formula  space group  system  theory  remark  result  observed
Cu3Ti-type Cu3Sn  -  +1.6% biaxial strain in the (001) plane  SevenNet-l3i5 (machine-learned potential)  -  energy relative to the unstrained cell 2.038 meV/atom; mean in-plane stress, positive in tension 1.382 GPa  -
CCuNS  #186  -  r2SCAN  -  formation energy 0.1 eV per atom  -
TiSiTaC3  Imm2  -  SevenNet-l3i5 (machine-learned potential)  -  lowest optical phonon at the zone centre (negative if imaginary) -46.54 cm⁻¹  -
Br2I2La3O4Y  #107  -  LDA  -  formation energy -3.3 eV per atom  -
AgPdSn  #38  -  r2SCAN+D3(BJ)  doubtful: it includes the strain energy of another functional's geometry  formation energy -0.2 eV per atom  -
AuMgSi2Sr  #22  -  BLYP  -  density of states within about 0.4 eV of the Fermi level 0.241 states/eV per atom  -
CsH2NaPd  #107  -0.75% biaxial strain in the (001) plane  LMBJ  -  calculated smallest direct gap 1.610 eV  -
GeNiZr4  #97  -  PBEsol  -  resistivity at 300 K 99 μΩ cm  -
Mg2SeTe  I-42d  +1.2% biaxial strain in the (001) plane  PBE0-1/3+SOC  -  calculated band gap 4.1 eV  -
ordered In0.75Ga0.25Te0.5Se0.25S0.25  #8  +2.25% shear strain between [001] and [010]  rVV10  -  lowest optical phonon at the zone centre (negative if imaginary) 35.91 cm⁻¹  -
BeAg2TiS4  I-42m  -1% uniaxial strain along [100]  PET-OMat-S (machine-learned potential)  -  lowest optical phonon at the zone centre (negative if imaginary) 50.21 cm⁻¹  -
MgS (magnesium sulphide)  #216  -  r2SCAN  -  density 2.072 g/cm³; mean distance to the nearest neighbour 2.448 Å; lattice constant a 5.653 Å; shortest distance from Mg to another atom 2.448 Å  a = 5.62 Å (zincblende); MgS (Fm-3m): density 2.68 g/cm³ (pycnometry)
InAl5  P4/mmm  -  r2SCAN  -  density of states within about 0.2 eV of the Fermi level 0.405 states/eV per atom; Drude plasma energy (mean over directions) 11.61 eV; Drude plasma energy (in the basal plane) 11.94 eV; Drude plasma energy (along c) 10.93 eV; resistivity times mean free path, ρλ (mean over directions) 5.682 10⁻¹⁶ Ω m²; resistivity times mean free path, ρλ (in the basal plane) 5.374 10⁻¹⁶ Ω m²  -
AlAsO4 (aluminium arsenate)  #4  -  r2SCAN  -  volume 16 Å³ per atom  AlAsO4 (P3121): volume 13.68 Å³/atom (diffraction)
Ca7MgSSeTe6  #6  -  DD-RSH-CAM  -  calculated band gap 3.8 eV  -
N2Sc3  #164  +1.5% biaxial strain in the (0001) plane  HSE06  -  lowest optical phonon at the zone centre (negative if imaginary) 151.3 cm⁻¹  -